## tetragonal C$_{2}$CuNa in P4/mmm, uniaxially strained by +1% along [100]
mBEEF results
volume: 17.5 Å³/atom

## orthorhombic Cu$_{2}$Mg$_{3}$Sr$_{6}$Zn in Cmmm
r2SCAN results
volume: 31.8 Å³/atom

## MgZn3O4 in P-43m, at 2 GPa
AM05 results
volume: 11.8 Å³/atom

## Ti6Ga2C in P-62m
MACE-MPA-0 (machine-learned potential) results
volume: 14.6 Å³/atom

## tetragonal N$_{3}$O$_{4}$Si$_{2}$Y$_{3}$ in I$\bar{4}$m2
PBEsol results
volume: 10.4 Å³/atom

## monoclinic CaN$_{2}$Sb$_{2}$Sr in Pm
PET-OMAD-S (machine-learned potential) results
volume: 21.8 Å³/atom

## tetragonal AgCu$_{5}$ in P4/mmm, uniaxially strained by -0.75% along [110]
r2SCAN+SOC results
volume: 12.4 Å³/atom

## ZrIr2In in P4/mmm
vdW-DF2 results
volume: 18.9 Å³/atom

## hexagonal Hf$_{2}$Se in P6$_{3}$/mmc
HSE06 results
volume: 20.9 Å³/atom

## orthorhombic GaTi in Cmcm
PBEsol results
volume: 15.6 Å³/atom

## rhombohedral KS$_{2}$Y in R$\bar{3}$m, +2% (11$\bar{2}$0) biaxial strain
WC results
volume: 25.9 Å³/atom
measured: unstrained KS2Y (R-3m): volume 25.54 Å³/atom (293 K, diffraction)

## SrPdCuGe2 in I-4m2
r2SCAN results
volume: 19.2 Å³/atom

## orthorhombic CHfNb in Pmn2$_{1}$
PBEsol results
volume: 14.9 Å³/atom

## orthorhombic La$_{2}$Si$_{3}$ in Imm2
MACE-MPA-0 (machine-learned potential) results
volume: 24.8 Å³/atom

## rhombohedral InS in R3m, -3.6% (0001) biaxial strain
r2SCAN+D3(BJ) results
volume: 25.1 Å³/atom
measured: unstrained InS (Pnnm): volume 23.29 Å³/atom (diffraction)

## Ba3As2Sb in P-62m
PET-OMAD-S+D3(BJ) (machine-learned potential) results
volume: 35.4 Å³/atom

## GeSi6C in P3m1, +1% biaxial strain in the (0001) plane
PBEsol results
volume: 18.1 Å³/atom

## orthorhombic SSc$_{3}$Se$_{2}$ in Immm
LDA results
volume: 18.5 Å³/atom

## SrPbCu2As2 in P-3m1
r2SCAN results
volume: 21.9 Å³/atom

## YTeF in P-6m2
PET-MAD-S 1.6 (machine-learned potential) results
volume: 21.1 Å³/atom

## Hg4S3Te in Amm2
Stillinger-Weber (force field) results
volume: 27.0 Å³/atom

## monoclinic Be$_{2}$Br$_{6}$CsK in Cm, +1.5% (100) biaxial strain
PBEsol+D3(BJ) results
volume: 28.6 Å³/atom

## rhombohedral AsBi$_{3}$Se$_{6}$ in R3m, -1% (0001) biaxial strain
LDA results
volume: 25.5 Å³/atom

## tetragonal Br$_{2}$FrNa$_{2}$ORb in I4mm
PBEsol results
volume: 29.5 Å³/atom

## rutile O$_{2}$Sn in P4$_{2}$/mnm
PBEsol results
volume: 12.2 Å³/atom
measured: volume 11.92 Å³/atom (diffraction)

## BaAg2Si2 in I4/mmm, +1% biaxial strain in the (110) plane
PET-OMat-S (machine-learned potential) results
volume: 22.3 Å³/atom

## monoclinic Cd$_{6}$S$_{2}$SeTe$_{3}$ in Cm
HSE06 results
volume: 30.8 Å³/atom

## Pb3HgSe3Te in R3m
HSE06 results
volume: 28.9 Å³/atom

## La2PbSnO6 in R-3
PBEsol results
volume: 15.9 Å³/atom

## monoclinic BeF$_{2}$H$_{2}$Mg in C2
PET-MAD-S 1.6 (machine-learned potential) results
volume: 14.1 Å³/atom

## Cu2HgGeS2Se2 in C2
r2SCAN0 results
volume: 21.4 Å³/atom

## monoclinic Se$_{2}$SnTe$_{2}$Zn$_{2}$ in P2, under 4 GPa pressure
LDA results
volume: 24.8 Å³/atom